Computed values

compound & space group & case & functional & remark & result & experiment \\
\hline
hexagonal cadmium sulfide & - & strained +4.5% in shear between [11-20] and [0001] & PBE+D3(BJ) & without LO-TO splitting & top optical phonon 291 cm-1 & CdS (F-43m): highest zone-centre phonon 246 cm⁻¹ (film, 4.1 nm, 100 K, in situ resonant Raman) \\
AuCu3Sn4 & P2/m & -0.8% biaxial strain in the (001) plane & DFT (PBE) & - & volume 20.4 Å³/atom & - \\
β-brass (CuZn) & Pm-3m & - & DFT (PBE) & doubtful: it includes the strain energy of another functional's geometry & energy of formation -0.09 eV/atom & formation enthalpy -23.45 kJ/mol (β′, 298 K) \\
CaMgTe$_2$ & P3m1, no. 156 & under biaxial strain of +3.6% in the (0001) plane, other dimensions fixed & GW (G0W0 from PBE) & - & theoretical smallest direct gap 3.213 eV & - \\
GeSi$_2$O$_6$ & C2, no. 5 & (001) plane strained biaxially by +2% & DFT (PBEsol) & - & strain normal to the (001) plane -0.754 % & - \\
ZnTe & P6422 & - & PET-OMat-S (machine-learned potential) & - & bulk modulus 47 GPa & ZnTe (zincblende, F-43m): bulk modulus 52 GPa (powder, high-pressure XRD) \\
zinc-blende germanium carbide & F-43m, no. 216 & (001) plane strained biaxially by -2% & GW (G0W0 from PBE) & - & theoretical band gap 2.10 eV & - \\
CrFeB$_8$ & P2/m, no. 10 & ε_[100] = +3%, uniaxial & DFT (PBEsol) & - & lattice constant a 4.712 Å; lattice constant b 2.900 Å; lattice constant c 5.333 Å; density 4.429 g/cm³; mean distance to the nearest neighbour 1.775 Å; shortest distance from Cr to its first shell of neighbours 2.029 Å & - \\
hexagonal mercuric oxide & - & - & PBE+D3(BJ) & - & lattice constant a 3.650 Å; lattice constant c 8.811 Å; density 10.61 g/cm³ & a = 3.577, c = 8.681 Å (trigonal), density 11.14 g/cm³ (trigonal) \\
Sn$_2$GeTe$_3$ & P-3m1, no. 164 & - & DFT (PBEsol) & - & volume 29.3 Å³/atom & - \\
WS$_2$ (tungsten disulfide) & - & 2D sheet, isotropic in-plane strain of +1% & DFT (PBE) & without LO-TO splitting & top optical phonon 422 cm-1 & - \\
PbSnF$_2$I$_2$ & P4mm, no. 99 & - & DFT (PBEsol) & - & hole mass (harmonic mean over directions) 1.304 m_e & - \\